Computed values

(10-10)-oriented Re$_3$Co surface (P6$_3$/mmc), slab thickness = 13.8 Å | r2SCAN+rVV10 | WF 4.85 eV
(100)-oriented Ta$_2$Ga$_3$ surface (P4/m), slab thickness = 15.8 Å | r²SCAN (remark: doubtful: it includes the strain energy of another functional's geometry) | specific surface energy 1.92 J/m²
ZrSiO (P4/nmm), neutral point defect V$_{O}$, 24-atom supercell | r²SCAN | density of states within about 0.4 eV of the Fermi energy 0.213 states/eV per atom
(100)-oriented Sc$_3$RuC$_4$ surface (Immm), slab thickness = 6.6 Å | r²SCAN | computed band-gap energy 0.00 eV
NbWS$_3$Te (P3m1) | DFT-LDA (remark: doubtful) | density of states within about 0.4 eV of the Fermi energy 0.487 states/eV per atom
fluorite-type CoSi$_2$ (Fm-3m), neutral point defect V$_{Si}$, supercell of 24 atoms, under cobalt-rich conditions | GGA-PBEsol | E$_f$ 1.96 eV
(010)-oriented TiGeSi surface (Fdd2), slab thickness = 10.8 Å | GGA-PBEsol | WF 3.99 eV
SnSb$_2$S$_2$Te$_2$, 2D slab, at an in-plane biaxial strain of -0.5% | GGA-PBE | computed max. energy gap near E$_F$ 0.379 eV | computed energy gap between occupied and unoccupied states 0.379 eV
(110)-oriented Heusler CrFe$_2$Al surface, slab thickness = 4.0 Å | GGA-PBE (remark: doubtful) | net magnetization 0.50 μ_B/atom
HfZrO$_4$ (Pban) | GGA-PBEsol | ε(0) 58.6; vs experiment: Hf0.5Zr0.5O2 (orthorhombic Pca2_1 (ferroelectric), Pca21): static permittivity 32 (film, 10 nm, 300 K, capacitance-electric field measurement)
TiClF (P63/mmc) | r²SCAN | computed band-gap energy 0.00 eV
In2GaAlSb4 (R3m) | GGA-PBE | compression modulus 41 GPa